DFT results

* In2Au3Pd in C2/m: PBEsol volume 18.2 A^3/atom
* V5Se4 in I4/m: MACE-MPA-0 (machine-learned potential) volume 16.0 A^3/atom
* CdNa2SiSe4 in I-42m: r2SCAN volume 23.9 A^3/atom
* Co4NiCu2 in R-3m: EAM (force field) volume 11.3 A^3/atom
* Al2Sc2YN5 in C2/m: PBEsol volume 10.8 A^3/atom
* SnGeSeS in Pc: r2SCAN+rVV10 volume 24.2 A^3/atom
* Cu2Ag2Pt3 in P-1: PBEsol volume 14.5 A^3/atom
* TiAgAl2 in I-4m2: EAM (force field) (remark: doubtful: it relaxed to a cell whose proportions differ from the given one's by over 8%) volume 17.3 A^3/atom
* Al5Cr4 in I4/mmm: r2SCAN (remark: doubtful) volume 14.6 A^3/atom
* Ga3Al2InPAs5 in Cm: r2SCAN volume 23.3 A^3/atom
* TaNiO4 in I4_1md: PBEsol volume 10.5 A^3/atom
* Nb2FeTe5S in Cm: rVV10 volume 26.8 A^3/atom
* 2H-tungsten(IV) sulfide in P6_3/mmc: vdW-DF-C09 volume 17.4 A^3/atom; vs experiment: volume = 17.68 Å³/atom (diffraction)
* PdPtNi2Si2 in P21/m: r2SCAN volume 12.6 A^3/atom
* BiIn2Sb in P-4m2: r2SCAN volume 36.9 A^3/atom
* Cs3PSeS2 in Cm: r2SCAN volume 35.8 A^3/atom